Crystal	Symmetry	Case	expt.	Theory	Mean atomic volume [A^3/atom]
FeSi-type chromium monosilicide	-	+1.5% isotropic strain within the (110) plane	unstrained CrSi (P213): volume = 12.33 Å³/atom (diffraction)	PET-OMat-S (machine-learned potential)	12
TaRhNi$_{2}$	P4/mmm	-	-	r2SCAN+rVV10	13
LiCd2GaS4	I-4	+1.5% biaxial strain in the (001) plane	-	CHGNet 0.3.0 (machine-learned potential)	23
K6AsBi	P-6m2	+0.5% biaxial strain in the (10-10) plane	-	WC	41
TaNiB	Cmcm	-	-	HSE06 hybrid DFT	11
CdHg$_{3}$Te$_{4}$	I$\bar{4}$2m	-2% isotropic strain within the (100) plane	-	HISS+SOC	34
Au3NbTe4	P-43m	-	-	SevenNet-0 (machine-learned potential)	33
AlAsSiS	P3m1	-0.5% isotropic strain within the (0001) plane	-	rev-vdW-DF2	23
MgVO$_{3}$	R$\bar{3}$	magnetic moments reversed on every other (10$\bar{1}$0) plane	MgVO3 (Cmmm): volume = 13.88 Å³/atom (diffraction)	HSE06 hybrid DFT	10
Zr$_{2}$SnSSe$_{5}$	Cm	-	-	BEEF-vdW	28
Sr4Te3	R-3m	-	-	GAM	43
BaMgCu$_{2}$P$_{2}$	P$\bar{3}$m1	-	-	r2SCAN meta-GGA	19